Experiment gives Ni2SiO4 (Fd-3m) a volume of 9.30 Å³/atom (296 K, diffraction).
Q: What does PBEsol give for γ-nickel(II) orthosilicate?
A: The mean atomic volume is 9.2 Å3/atom.

Q: What does PBE give for the (110) surface of zinc-blende CuCl (F-43m) (5.8 Å film) (remark: doubtful: the cells may differ in a second way, such as a distortion that only some of them made, so their differences needn't come from the stated change)?
A: The surface energy is -0.08 J m-2.

Task: estimate the HSE06 result for orthorhombic ordered SnS0.5Se0.5(100) (Pmn21) (6.2 Å thick).
Answer: computed E_gap 1.22 eV

Task: estimate the r2SCAN result for trigonal Ge3SSeTe(11-20) (P3m1) (6.0 Å thick).
Answer: IP 4.73 eV

Q: What does SevenNet-l3i5 (machine-learned potential) give for a substitutional carbon impurity at the nitrogen site in cubic gallium(III) nitride (1 in every 16 substituted)?
A: The energy of substitution is 2.64 eV.

Q: What does PBEsol give for a neutral oxygen interstitial defect in tetragonal NiFeB2 (I-4m2) (32-site supercell, all Δμ = 0 relative to the elemental phases)?
A: The ΔEf is 2.21 eV.

As measured, bulk AlN (P63mc) has a band gap of 6.02 eV.
Q: What does HSE06 give for the (10-10) surface of wurtzite AlN (P63mc) (5.4 Å film)?
A: The computed smallest direct gap is 3.807 eV.

Q: What does PBE give for monoclinic Si2GeO6 (C2)?
A: The mean atomic volume is 13.7 Å3/atom.

Q: What does PET-MAD-S 1.6 (machine-learned potential) give for monoclinic Al8C3SiGe2 (Cm)?
A: The mean atomic volume is 16.0 Å3/atom.

Task: estimate the PBEsol result for orthorhombic Si2CGe(100) (Pmn21) (6.7 Å thick).
Answer: electron affinity (EA) 4.43 eV

Q: What does SevenNet-0 (machine-learned potential) give for orthorhombic Cu2SrO3(100) (Pmmn) (6.0 Å thick) (remark: doubtful)?
A: The surface energy is 0.75 J m-2.

Q: What does PW91 give for the (100) surface of In2GaP3 (Imm2) (6.0 Å film)?
A: The electron affinity (EA) is 4.68 eV.

Task: estimate the PBEsol result for Ti2HfMoC4 (P2/m).
Answer: DOS near EF (about ±0.4 eV) 0.355 states/eV per atom

Task: estimate the PET-OMat-S (machine-learned potential) result for Ta3Nb3CP5 (R32).
Answer: mean atomic volume 18.6 Å3/atom

Q: What does LDA give for a substitutional cobalt impurity at the indium site in rhombohedral ordered In0.5Ga0.5Se (R3m) (1 in every 7 substituted)?
A: The maximum spin magnetic moment on a single atom is 1.749 Bohr magnetons.

Task: estimate the PW91 result for Pb2SSe (P4/mmm) (remark: doubtful: it includes the strain energy of another functional's geometry).
Answer: E_f -0.55 eV/atom

Task: estimate the r2SCAN+D3(BJ) result for orthorhombic ordered Cd0.25Zn0.75O (Amm2).
Answer: directionally averaged hole effective mass (harmonic mean) 0.414 m0

Q: What does LDA give for the neutral nitrogen self-interstitial in trigonal In2LaN3 (P-3m1) (24-site supercell, all Δμ = 0 relative to the elemental phases) (remark: doubtful: it includes the strain energy of another functional's geometry)?
A: The ΔEf is 1.68 eV.

Experiment gives bulk HfS2 (1T layered, P-3m1) a band gap of 2.0 eV.
Q: What does HSE06@PBE give for a freestanding sheet of CdI2-type hafnium disulphide (5L)?
A: The computed E_gap is 1.88 eV.

Experiment gives ZnO (zincite, P63mc) a bulk modulus of 139.4 GPa (polycrystal, 298 K, adiabatic, 99% dense, ultrasonic interferometry).
Task: estimate the BLYP result for cubic ZnO (zinc(II) oxide) (F-43m) (remark: doubtful: the differences between the cells may be largely numerical noise or rounding).
Answer: bulk modulus B 139 GPa

Task: estimate the PET-MAD-S 1.6 (machine-learned potential) result for rhombohedral ordered Hf0.75Zr0.25N (R-3m).
Answer: stiffness matrix element C44 176.2 GPa, νH 0.255, longitudinal sound speed in the polycrystalline material 5.736 km s⁻¹, isotropic aggregate VS 3.292 km s⁻¹ and Debye temperature (elastic) 478.6 K

Task: estimate the PBEsol result for a neutral O vacancy (5-fold site) in KNbO3 (Amm2) (30-atom cell).
Answer: average displacement of first-nearest-neighbor atoms away from the defect site 0.077 Å and greatest distance moved by any host atom 0.146 Å

Q: What does HSE06@PBE give for monoclinic ordered Rb0.5Li0.5F(001) (C2/c) (3.9 Å thick)?
A: The IP is 7.85 eV.

Task: estimate the PBEsol result for rhombohedral NiPtFeMn(11-20) (R3m) (8.0 Å thick) (remark: not the ground state).
Answer: DOS near EF (about ±0.2 eV) 1.113 states/eV per atom, spin polarisation in the vicinity of the Fermi level -6.28 % and maximum spin magnetic moment on a single atom 3.861 Bohr magnetons